[HSE] STeZn2 (space group Cm): calculated least direct gap = 2.11 eV
[HSE] Cu3O4Si (space group C2): calculated least direct gap = 1.43 eV, density = 5.25 g/cm³, energy above competing phases = 141 meV/atom
[HSE] Al2AsP (space group P-4m2): calculated least direct gap = 2.12 eV
[r2SCAN+rVV10] calcium magnesium silicide (space group Pnma): calculated least direct gap = 0.15 eV [observed: band gap 0.26 eV (photoemission)]
[HSE] C3Ca2MgO9 (space group P31c): calculated least direct gap = 7.16 eV
[HSE] MgO5Zr2 (space group C2/c): calculated least direct gap = 6.06 eV
[r2SCAN+U] lithium nickel silicate (space group Pmn2_1): calculated least direct gap = 3.66 eV
[HSE] AlO9Ta3 (space group P-6c2): calculated least direct gap = 5.96 eV, calculated band gap with spin-orbit coupling = 5.78 eV
[HSE] orthorhombic silicon disulfide (space group Ibam): calculated least direct gap = 4.21 eV
[r2SCAN+U] As2MgNiO6 (space group P1): calculated least direct gap = 3.55 eV
[r2SCAN+rVV10] GaSe2 (space group P-1): calculated least direct gap = 0.75 eV
[r2SCAN+rVV10] AgAlCd2S4 (space group Pmn2_1): calculated least direct gap = 1.97 eV
[HSE] CuIn3P2Te2 (space group P-4m2): calculated least direct gap = 0.75 eV
[HSE] AgAsRb2 (space group Cmcm): calculated least direct gap = 1.70 eV
[HSE] In4PSb3 (space group P-43m): calculated least direct gap = 0.32 eV, density = 5.46 g/cm³, energy above competing phases = 38 meV/atom
[r2SCAN+rVV10] cubic cadmium telluride: calculated least direct gap = 1.18 eV [observed: band gap 1.47 eV (direct)]
[HSE] InO8P2Y (space group I-4m2): calculated least direct gap = 5.29 eV
[r2SCAN+U] alpha-Co2P2O7 (space group P21/c): calculated least direct gap = 3.53 eV
[HSE] Mg4S3Te (space group Pm-3m): calculated least direct gap = 2.67 eV
[HSE] Cl6InNa3 (space group P-31c): calculated least direct gap = 5.40 eV, calculated band gap with spin-orbit coupling = 5.36 eV
[HSE] lutetium chromite (space group Pnma): calculated least direct gap = 4.53 eV, density = 8.60 g/cm³, energy above competing phases = -27 meV/atom
[HSE] CaBO2(OH) (space group P21/c): calculated least direct gap = 6.85 eV
[HSE] In2MoO10Te2 (space group P2_1/c): calculated least direct gap = 4.03 eV, calculated band gap with spin-orbit coupling = 3.96 eV
[HSE] GaO3Sc (space group P6_3cm): calculated least direct gap = 5.11 eV